Calculated properties

r2SCAN+D3(BJ) predicts that 4H(b)-TaSe2 has a density of states within about 0.4 eV of the Fermi level of 0.531 states/eV per atom.
DFT-PBE gives the (111) facet of fcc Ru (8.8 Å thick film) a work function of 4.91 eV. In the lab, Ru (P63/mmc) shows a work function of 4.73 eV (contact potential difference).
SevenNet-0 (machine-learned potential) gives NbTi2HfO8 in No. 21 a bulk modulus of 163 GPa.
r2SCAN+D4 predicts that the (010) facet of GaIn2Sb2As in No. 44 (13.3 Å thick film) has an electron affinity of 4.35 eV.
DFT-PBE predicts that Zr3GeO8 in No. 121 has a volume of 11.2 Å³/atom. Experimentally, Zr3GeO8 (I-42m) has a volume of 10.91 Å³/atom (diffraction).
DFT-PBE gives the (100) facet of SnTiSr2O6 in No. 87 (11.2 Å thick film) an ionization energy of 6.36 eV.
DFT-PBE predicts that the (111) facet of Cu3Au-type Au3Pd (4.7 Å thick film) (remark: doubtful: it includes the strain energy of another functional's geometry) has a surface energy of 0.84 J/m2.
DFT-PBEsol predicts that a 2D sheet of Sn2HfS5Se has a lattice constant a of 3.650 Å, a lattice constant b of 19.05 Å and a height between the outermost atoms of 3.094 Å.
PET-OMat-S (machine-learned potential) predicts that the (11-20) facet of WHfC in No. 156 (7.7 Å thick film) has a surface energy of 2.75 J/m2.
MACE-MPA-0 (machine-learned potential) gives an antimony dopant on a molybdenum site (Sb_Mo) (site 2 of 2) in MoN in No. 194 (1-in-16 replacement) a substitution energy of 4.51 eV.
DFT-PBEsol gives Cu substituting for Hg in HgTe in F-43m (1 in 16) a lattice constant a of 6.470 Å, a mean distance from the doped site to its 4 nearest neighbours of 2.558 Å and a change in volume per atom of -2.529 %.
DFT-r2SCAN gives a 2D sheet of InTe in No. 194 (1 ML) an electron affinity of 3.76 eV.